Calculated properties

Experiment gives undoped CuSiO3 (dehydrated dioptase, R-3) a band gap of 3.52 eV (powder, 300 K, UV-VIS reflectance). We ran HSE06+D3 on Ti substituting for Si in CuSiO3 [Pmma] (25% Ti) (remark: not the ground state) and found that its calculated widest band gap in the vicinity of the Fermi level is 3.724 eV, its calculated occupied-unoccupied gap is 3.724 eV, its total spin moment per cell is 4 Bohr magnetons and its highest spin moment of any atom is 0.749 Bohr magnetons.
As measured, undoped CuAlTe2 (I-42d) has a band gap of 2.06 eV. We ran HSE06 on P_Cu in CuAlTe2 [No. 122] (1 in 8) (remark: doubtful) and found that its calculated widest band gap in the vicinity of the Fermi level is 0.525 eV and its calculated occupied-unoccupied gap is 0.525 eV.
We ran HSE06+D3(BJ) on As_Se (next to 3 Pt) in Sn3PtS6Se2 [No. 156] (1 in 6) and found that its calculated widest band gap in the vicinity of the Fermi level is 0.309 eV and its calculated occupied-unoccupied gap is 0.000 eV.
Measurements on undoped ZnO (wurtzite, P63mc) find a band gap of 3.37 eV. We ran GW (G0W0@r²SCAN) on Mg_Zn in ZnO [No. 108] (1 in 16) and found that its calculated widest band gap in the vicinity of the Fermi level is 2.798 eV and its calculated occupied-unoccupied gap is 2.798 eV.
We ran HSE06 on neutral Cd_Ga in CuCd2GaS4 [No. 8] (32-atom cell) and found that its calculated widest band gap in the vicinity of the Fermi level is 0.543 eV, its calculated occupied-unoccupied gap is 0.000 eV and its highest spin moment of any atom is 0.132 Bohr magnetons.
When Ni_Si in pyrite-type SiN2 (1 in 16) is calculated with HSE06, the calculated widest band gap in the vicinity of the Fermi level is 3.667 eV and the calculated occupied-unoccupied gap is 3.072 eV.
When a neutral Ga vacancy (site 5 of 8) in a sheet of Ga4Te2SeS (32-atom cell) is calculated with HSE06, the calculated widest band gap in the vicinity of the Fermi level is 1.681 eV, the calculated occupied-unoccupied gap is 0.222 eV, the total spin moment per cell is 1 Bohr magnetons and the highest spin moment of any atom is 0.361 Bohr magnetons.
We ran HSE06 on neutral V_N (site 6 of 8) in ScInAl6N8 [No. 156] (64-atom cell) and found that its calculated widest band gap in the vicinity of the Fermi level is 2.074 eV and its calculated occupied-unoccupied gap is 0.000 eV.